First-principles data

Crystal; Space group; System; observed; Method; Remark; Result
SnTiS2Te2; #156; As atom occupying a S lattice site (As(S)) (next to 3 Sn), site fraction 1/8; -; PET-MAD-S 1.6 (machine-learned potential); doubtful: it includes the strain energy of another functional's geometry; substitutional energy 1.1 eV
Mo5W; #10; (1 0 0)-oriented surface, 8.1 Å thick; -; GGA-PBEsol; -; "average distance from each atom to its closest neighbor 2.561 Å; film thickness (nucleus to nucleus) 6.717 Å; smallest interatomic separation 2.446 Å"
ordered Mg0.5Cd0.5Te; #160; neutral Cd-on-Te antisite (Cd(Te)) (next to 1 Cd and 3 Mg), biaxial ε_∥ = -2% in (0001) ({111} in cubic indices), 28 atoms/cell, μ_i from the pure elements; -; GGA-PBEsol; -; energy of formation 3.7 eV
rhombohedral bismuth triselenide; #166; atomically thin sheet, number of layers: 1; Bi2Se3 (tetradymite-type layered, R-3m): optical gap = 0.52 eV (few layers, film, 6 layers, optical absorption); HSE06@PBE; -; computed smallest direct gap 1.754 eV
InSc2Y3N6; #8; -; -; TPSS; doubtful: it includes the strain energy of another functional's geometry; ΔE_f -1.5 eV atom⁻¹
ε-indium monoselenide; #187; atomically thin sheet, number of layers: 1; -; PET-OMat-S+D3(BJ) (machine-learned potential); -; energy of cleavage 0.3 J m-2
hexagonal SnPt; -; (10-10)-oriented surface, 14.3 Å thick; bulk SnPt (B8_1, P63/mmc): band gap = 0 eV (a metal, no gap); optB88-vdW; -; computed band gap 0.0 eV
titania (TiO2); #62; (0 0 1)-oriented surface, 9.0 Å thick; TiO2 (P42/mnm): ionisation energy = 7.36 eV (single crystal, (001) face, photoelectron spectroscopy); GGA-PBE; -; VBM depth below vacuum 6.6 eV